DFT results

Compound	Space group	Method	Remark	Result	experiment
cubic Laves phase LaAl2	Fd-3m	HSE	-	atomic volume 22.4 Å³ per atom	-
Tl2S	R3	revTPSS	-	E<sub>f</sub> -0.30 eV atom⁻¹	Tl2S (R-3): formation enthalpy = -97.1 kJ/mol, or -0.335 eV/atom (298 K)
AlS<sub>8</sub>V<sub>4</sub>	F-43m	BLYP	-	atomic volume 18.9 Å³ per atom	-
B2 AlCo	-	DFT-LDA	-	total magnetic moment per atom 0.00 μB per atom	-
fayalite (Fe<sub>2</sub>O<sub>4</sub>Si)	-	vdW-DF2	-	E<sub>f</sub> -1.92 eV atom⁻¹	formation enthalpy = -1479.9 kJ/mol (fayalite, 298 K)
Au<sub>2</sub>Tm	I4/mmm	BEEF-vdW	-	atomic volume 21.0 Å³ per atom	volume = 19.69 Å³/atom (diffraction)
monoclinic CrS	-	PBE+D3	D3 may have made this false	a 3.717 Å; lattice parameter b 5.712 Å; c-axis length 6.093 Å; angle β between lattice vectors a and c 100.50 degrees	-
tetragonal TlSe	I4/mcm	PBE0	-	calculated electronic band gap 1.47 eV	band gap = 0.74 eV (298 K)